Computed values

SnSi4Ge5 (R3m)
functional: PET-OMAD-S (machine-learned potential)
shear modulus (Hill average): 36.28 GPa
Young's modulus (Hill average): 92.59 GPa
elastic constant C11: 124.6 GPa
elastic constant C12: 43.41 GPa
elastic constant C13: 37.02 GPa
elastic constant C33: 136.2 GPa

AlGa₂N₃ (#156)
functional: PET-OMat-S (machine-learned potential)
shear modulus (Hill average): 112.4 GPa
Young's modulus (Hill average): 277.9 GPa
elastic constant C11: 354.7 GPa
elastic constant C12: 101.2 GPa
elastic constant C13: 70.09 GPa
elastic constant C33: 384.8 GPa

CoMn₂Pd (#123)
functional: SevenNet-l3i5 (machine-learned potential)
shear modulus (Hill average): 61.68 GPa
Young's modulus (Hill average): 164.3 GPa
elastic constant C11: 229.8 GPa
elastic constant C12: 117.4 GPa
elastic constant C13: 144.5 GPa
elastic constant C33: 198.6 GPa

delafossite copper scandium oxide (#166)
functional: PBEsol
shear modulus (Hill average): 47.15 GPa
Young's modulus (Hill average): 128.0 GPa
elastic constant C11: 218.3 GPa
elastic constant C12: 72.17 GPa
elastic constant C13: 109.0 GPa

wurtzite ZnSe (P63mc)
functional: PBE
shear modulus (Hill average): 26.68 GPa
Young's modulus (Hill average): 69.23 GPa
elastic constant C11: 94.61 GPa
elastic constant C12: 42.37 GPa
elastic constant C13: 31.33 GPa
experimental value: ZnSe (F-43m): shear modulus 29.1 GPa, Young's modulus 67 GPa (polycrystal, standard CVD)

Pb₃S₄Sn (#65)
functional: LDA
shear modulus (Hill average): 36.58 GPa
Young's modulus (Hill average): 92.48 GPa
Poisson's ratio (Hill average): 0.264
longitudinal speed of sound in a polycrystal: 3.905 km/s
transverse speed of sound in a polycrystal: 2.211 km/s
elastic Debye temperature: 253.4 K

zinc-blende InSb (F-43m)
functional: PBEsol
shear modulus (Hill average): 19.83 GPa
Young's modulus (Hill average): 51.53 GPa
elastic constant C11: 60.58 GPa
elastic constant C12: 33.90 GPa
elastic constant C44: 25.87 GPa
Poisson's ratio (Hill average): 0.299
experimental value: shear modulus 22.1 GPa (isotropic average of measured elastic constants), Young's modulus 61.9 GPa (zincblende, isotropic polycrystal average), C11 67.2 GPa (zincblende, 298 K), C12 37.88 GPa (zincblende, extrapolated to 0 K from 4.2 K, at 10 MHz, ultrasound), C44 30.2 GPa (ZnS type, single crystal, adiabatic), Poisson's ratio 0.27 (sphalerite)

cubic perovskite rubidium calcium chloride
functional: PBE
shear modulus (Hill average): 13.22 GPa
Young's modulus (Hill average): 33.48 GPa
elastic constant C11: 53.00 GPa
elastic constant C12: 9.36 GPa
elastic constant C44: 9.34 GPa

FePtNi2 (P2/m)
functional: SevenNet-0 (machine-learned potential)
shear modulus (Hill average): 56.47 GPa
Young's modulus (Hill average): 152.8 GPa
Poisson's ratio (Hill average): 0.353
longitudinal speed of sound in a polycrystal: 4.493 km/s
transverse speed of sound in a polycrystal: 2.143 km/s
elastic Debye temperature: 309.7 K

Fe3CoPt4Ag4 (Pmm2)
functional: EAM (force field)
shear modulus (Hill average): 63.79 GPa
Young's modulus (Hill average): 171.9 GPa
Poisson's ratio (Hill average): 0.348
longitudinal speed of sound in a polycrystal: 4.407 km/s
transverse speed of sound in a polycrystal: 2.130 km/s
elastic Debye temperature: 294.6 K

Ag5CuBi2 (Pm)
functional: PET-MAD-S 1.6 (machine-learned potential)
shear modulus (Hill average): 12.13 GPa
Young's modulus (Hill average): 34.48 GPa

BiNbO4 (Cmmm)
functional: MACE-MPA-0 (machine-learned potential)
shear modulus (Hill average): 57.59 GPa
Young's modulus (Hill average): 154.1 GPa
Poisson's ratio (Hill average): 0.338
longitudinal speed of sound in a polycrystal: 5.841 km/s
transverse speed of sound in a polycrystal: 2.892 km/s
elastic Debye temperature: 394.5 K

Cs4IrPtF12 (P-3m1)
functional: PBE
shear modulus (Hill average): 6.30 GPa
Young's modulus (Hill average): 16.65 GPa
elastic constant C11: 33.43 GPa
elastic constant C12: 14.66 GPa
elastic constant C13: 8.70 GPa
elastic constant C33: 18.33 GPa

Ba₂O₆RuTi (#123)
functional: SevenNet-l3i5 (machine-learned potential)
shear modulus (Hill average): 82.24 GPa
Young's modulus (Hill average): 209.9 GPa
elastic constant C11: 252.4 GPa
elastic constant C12: 114.5 GPa
elastic constant C13: 103.4 GPa
elastic constant C33: 259.0 GPa

B20 iron monosilicide
functional: CHGNet 0.3.0 (machine-learned potential)
shear modulus (Hill average): 29.95 GPa
Young's modulus (Hill average): 81.54 GPa
elastic constant C11: 125.3 GPa
elastic constant C12: 84.49 GPa
elastic constant C44: 38.75 GPa
Poisson's ratio (Hill average): 0.361
experimental value: shear modulus 116.5 GPa (ultrasonic interferometry with synchrotron X-rays), Young's modulus 310 GPa, C11 316.7 GPa (single crystal, 300 K), C12 105.8 GPa (single crystal, 6.5 K, ultrasonic pulse-echo), C44 139.2 GPa (single crystal, 6.5 K, ultrasonic pulse-echo)

IIn₂P (#160)
functional: PET-OMAD-S+D3(BJ) (machine-learned potential)
shear modulus (Hill average): 11.21 GPa
Young's modulus (Hill average): 29.26 GPa
elastic constant C11: 52.33 GPa
elastic constant C12: 19.49 GPa
elastic constant C13: 8.95 GPa
elastic constant C33: 47.44 GPa